Calculated properties

- La3InN2 (P6_3/mmc): optPBE-vdW DOS within ~0.4 eV of E_F 0.680 states/eV per atom
- Bi2RuTiO6 (C2/m): MACE-MPA-0 (machine-learned potential) heat of formation -1.6 eV/atom
- Cu2InAlSe4 (C2): r2SCAN0 (remark: doubtful: it includes the strain energy of another functional's geometry) ΔE vs. I-42m order -2.248 meV atom⁻¹
- V5Al2C3 (R-3m): rVV10+SOC calculated bandgap 0.0 eV
- Pd2B (Pnnm), +1.5% biaxial strain in the (001) plane: DFT-r2SCAN volume 13 A^3/atom [observed: unstrained Pd2B (Pnnm): volume 12.47 Å³/atom (diffraction)]
- TiAg8 (I4/mmm): SevenNet-0 (machine-learned potential) elastic modulus C44 26.52 GPa, Poisson's ratio ν_H in the Hill approximation 0.405, polycrystalline longitudinal sound velocity 3.558 km/s, aggregate shear-wave velocity V_S 1.420 km/s, Debye temperature Θ_D from the average sound velocity 183.5 K
- Ba4AgGaO6 (Cmcm), at 20 GPa: DFT-HSE06 calculated bandgap 3.1 eV
- BiTaO4 (Cmcm): DFT-HSE06 optical transition energy (median) 8.432 eV
- 1T-PtS2 (P-3m1): DD-PBE0 calculated smallest direct gap 1.293 eV
- FeNi9Zn2 (P4/mmm): PET-OMat-S (machine-learned potential) G_Hill 79.81 GPa, VRH Young's modulus 208.1 GPa, elastic modulus C11 237.8 GPa, elastic modulus C12 144.5 GPa, elastic modulus C13 147.7 GPa, elastic modulus C33 233.8 GPa
- MnAl (P4/mmm), +3% uniaxial strain along [110]: DFT-PBEsol volume 13 A^3/atom
- Ni2CuIn (Fm-3m): DFT-r2SCAN volume 13 A^3/atom